Computed values

formula & space group & case & expt. & functional & remark & result \\
\hline
W8Hg & I4/mmm & +1.2% uniaxial strain along [001] & - & HSE & - & density of states within about 0.2 eV of the Fermi energy 0.560 states/eV per atom; strain energy per atom 2.484 meV/atom; axial stress under uniaxial loading (tensile positive) 4.109 GPa \\
kyawthuite (SbBiO4) & C2/c & - & - & MS2 & doubtful: it includes the strain energy of another functional's geometry & formation energy per atom -1.52 eV/atom \\
CN & Pnnm, #58 & -1% uniaxial strain along [010] & - & B3LYP & - & theoretical E_g^dir 6.539 eV; strain energy per atom 0.959 meV/atom; axial stress under uniaxial loading (tensile positive) -4.984 GPa \\
Al₃PdRh₂ & P4/mmm, #123 & - & - & r²SCAN & - & density of states within about 0.2 eV of the Fermi energy 0.318 states/eV per atom; directionally averaged bare plasma frequency 5.394 eV; in-plane Drude plasma frequency 4.531 eV; free-carrier plasma energy in the c direction 6.799 eV; directionally averaged resistivity–mean free path product 13.51 10⁻¹⁶ Ω m²; ρλ along the c-axis 9.380 10⁻¹⁶ Ω m² \\
eta-AuSn4 & Ccce & +1.6% biaxial strain in the (010) plane & unstrained AuSn4 (Aea2): volume = 24.84 Å³/atom (diffraction) & r²SCAN & - & mean atomic volume 25.8 Å^3/atom \\
InZnAg & F4̄3m, #216 & - & - & r²SCAN & - & mean atomic volume 21.0 Å^3/atom \\
SnThK₂S₄ & P2/m, #10 & - & - & B1WC & - & theoretical VBM–CBM gap 2.18 eV \\
NaCl-type NaBr & - & - & volume = 26.64 Å³/atom (diffraction) & GGA-PBEsol & - & mean atomic volume 26.0 Å^3/atom \\
CuCd2As2O8 & P-1 & - & - & r2SCAN+rVV10 & doubtful & CBM effective mass 4.64 m_0 \\
ordered Ga₀.₂₅Al₀.₇₅N & Pm, #6 & - & - & LDA & - & mean atomic volume 10.5 Å^3/atom \\
calcium ferrite-type Sc₂SrO₄ & - & - & - & HSE06+BSE & - & refractive index at λ = 589 nm from the Bethe–Salpeter equation 2.043 \\
BaLa2SnO6 & R3 & on the lattice of SrLa2SnO6 & - & GGA-PBEsol & - & frequency of the lowest Γ-point optical mode (negative values denote imaginary frequencies) 99.37 cm⁻¹ \\
Ga₃In₂BAs₆ & Pmm2, #25 & - & - & vdW-DF3-opt2 & - & formation energy per atom -0.08 eV/atom \\
ScRbO₂ & P6₃/mmc, #194 & at 4.5 GPa & - & r2SCAN+D3(BJ)-ATM & - & theoretical E_g^dir 4.488 eV \\
AuLi₃Cl₄ & R3m, #160 & - & - & HSE & - & theoretical density 3.402 g/cm³; average nearest-neighbor distance 2.364 Å; unit cell dimension a 3.917 Å; c 39.62 Å; average distance from the Au site to its 4 nearest neighbors 2.596 Å \\
AlRh₅CoMo & Pmmm, #47 & - & - & r²SCAN & - & mean atomic volume 13.4 Å^3/atom \\
BiN₂F₅ & Immm, #71 & - & - & LDA & - & theoretical VBM–CBM gap 2.48 eV \\
ZrAg₃KSe₄ & P4̄3m, #215 & +1.6% uniaxial strain along [110] & - & HSE & without LO-TO splitting & highest-frequency Γ mode without LO–TO splitting 283 cm⁻¹ \\
RuMoSi & I4mm, #107 & - & - & r²SCAN & - & density of states within about 0.2 eV of the Fermi energy 0.559 states/eV per atom; mean Fermi speed 3.937 10⁵ m/s; directionally averaged bare plasma frequency 4.777 eV; in-plane Drude plasma frequency 5.236 eV; free-carrier plasma energy in the c direction 3.692 eV; directionally averaged resistivity–mean free path product 10.45 10⁻¹⁶ Ω m² \\
Sn₂Mg₂P₃As & C2, #5 & - & - & HSE & - & formation energy per atom -0.39 eV/atom \\
ordered AlAs₀.₂Sb₀.₈ & R3m, #160 & at 6 GPa & - & PET-MAD-S 1.6 (machine-learned potential) & - & frequency of the lowest Γ-point optical mode (negative values denote imaginary frequencies) 33.63 cm⁻¹ \\
Na2TlInF6 & R3 & - & - & GGA-PBEsol & - & total (electronic + ionic) dielectric constant 8.2 \\
AlZn₂SrSi & Imm2, #44 & on the lattice of CaZn2AlSi & - & GGA-PBEsol & - & electron-phonon interaction constant lambda 0.196; electron MFP at 300 K 20.65 nm \\
WOF₃ & Cmcm, #63 & +2.4% biaxial strain in the (100) plane & - & rVV10 & - & theoretical VBM–CBM gap 0.00 eV \\